Simulation summary

[SevenNet-0 (machine-learned potential)] CdTaO3 [Pm-3m] (remark: without LO-TO splitting): highest phonon wavenumber at q = 0 (without LO–TO splitting) = 491 1/cm
[PET-MAD-S 1.6+D3(BJ) (machine-learned potential)] PbSrCl4 [P4/nmm, No. 129] (remark: without LO-TO splitting): highest phonon wavenumber at q = 0 (without LO–TO splitting) = 263 1/cm
[SevenNet-l3i5 (machine-learned potential)] SbB4As5 [R3m, No. 160] (remark: without LO-TO splitting): highest phonon wavenumber at q = 0 (without LO–TO splitting) = 610 1/cm
[PET-OMAD-S (machine-learned potential)] In2GaPAs2 [P3m1, No. 156] (remark: without LO-TO splitting): highest phonon wavenumber at q = 0 (without LO–TO splitting) = 336 1/cm
[DFT (LDA)] FeNbSb half-Heusler (remark: without LO-TO splitting): highest phonon wavenumber at q = 0 (without LO–TO splitting) = 276 1/cm
[PET-OMAD-S (machine-learned potential)] NbMo2CN2 [P3m1, No. 156] (remark: without LO-TO splitting): highest phonon wavenumber at q = 0 (without LO–TO splitting) = 680 1/cm
[PET-OMat-S (machine-learned potential)] SnZrSe4 [Cmmm, No. 65] (remark: without LO-TO splitting): highest phonon wavenumber at q = 0 (without LO–TO splitting) = 222 1/cm
[DFT-PBE] Ba2CaMoO6 [Fm-3m], -1.5% biaxial strain in the (001) plane (remark: without LO-TO splitting): highest phonon wavenumber at q = 0 (without LO–TO splitting) = 798 1/cm; vs experiment: unstrained Ba2CaMoO6 (Fm-3m): highest zone-centre phonon 802 cm⁻¹ (powder, Raman)
[MACE-MPA-0 (machine-learned potential)] ordered Sn0.5Si0.5O2 [P63, No. 173] (remark: without LO-TO splitting): highest phonon wavenumber at q = 0 (without LO–TO splitting) = 1062 1/cm
[SevenNet-l3i5 (machine-learned potential)] CuKF2 [P4/mmm, No. 123] (remark: without LO-TO splitting): highest phonon wavenumber at q = 0 (without LO–TO splitting) = 320 1/cm
[DFT-PBE] NiSi3P4 [I-42m, No. 121], P = 2 GPa (remark: without LO-TO splitting): highest phonon wavenumber at q = 0 (without LO–TO splitting) = 499 1/cm
[DFT-r2SCAN] TiSiO4 [Cmmm] (remark: without LO-TO splitting): highest phonon wavenumber at q = 0 (without LO–TO splitting) = 874 1/cm
[GFN1-xTB (tight binding)] Ru3NbO8 [Cmmm, No. 65] (remark: without LO-TO splitting): highest phonon wavenumber at q = 0 (without LO–TO splitting) = 617 1/cm
[DFT (LDA)] GaAgO2 [P3m1, No. 156] (remark: without LO-TO splitting): highest phonon wavenumber at q = 0 (without LO–TO splitting) = 745 1/cm; vs experiment: GaAgO2 (3-layer polytype, R-3m): highest zone-centre phonon 674 cm⁻¹ (powder, Raman)
[GFN1-xTB (tight binding)] NiSi2 [Fm-3m], -1.2% biaxial strain in the (001) plane (remark: without LO-TO splitting): highest phonon wavenumber at q = 0 (without LO–TO splitting) = 202 1/cm
[SevenNet-0 (machine-learned potential)] Pd4GeSi3 [P21/m] (remark: without LO-TO splitting): highest phonon wavenumber at q = 0 (without LO–TO splitting) = 329 1/cm
[PET-MAD-S 1.6 (machine-learned potential)] NaLaAl2Ge2 [Pmm2] (remark: without LO-TO splitting): highest phonon wavenumber at q = 0 (without LO–TO splitting) = 393 1/cm
[SevenNet-l3i5 (machine-learned potential)] ordered Ca0.5Sr0.5SnSe3 [Fm-3m, No. 225] (remark: without LO-TO splitting): highest phonon wavenumber at q = 0 (without LO–TO splitting) = 223 1/cm
[DFT-PBE] ZnSiSb2 [R3m, No. 160] (remark: without LO-TO splitting): highest phonon wavenumber at q = 0 (without LO–TO splitting) = 342 1/cm
[MACE-MPA-0 (machine-learned potential)] NbFeBa2O6 [P4/mmm, No. 123] (remark: not the ground state; without LO-TO splitting): highest phonon wavenumber at q = 0 (without LO–TO splitting) = 637 1/cm
[PET-OMAD-S (machine-learned potential)] PbSi5Ge5C [Cm] (remark: without LO-TO splitting): highest phonon wavenumber at q = 0 (without LO–TO splitting) = 765 1/cm
[PET-MAD-S 1.6 (machine-learned potential)] ordered Hf0.25Zr0.25Ti0.5O2 [Cmm2, No. 35], under uniaxial strain of +0.5% in the [100] direction (remark: without LO-TO splitting): highest phonon wavenumber at q = 0 (without LO–TO splitting) = 791 1/cm
[DFT-PBEsol] TaScO4 [P-1, No. 2], under uniaxial strain of +1% in the [100] direction (remark: without LO-TO splitting): highest phonon wavenumber at q = 0 (without LO–TO splitting) = 788 1/cm
[MACE-MPA-0 (machine-learned potential)] AgNaSe [P4/nmm, No. 129] (remark: without LO-TO splitting): highest phonon wavenumber at q = 0 (without LO–TO splitting) = 161 1/cm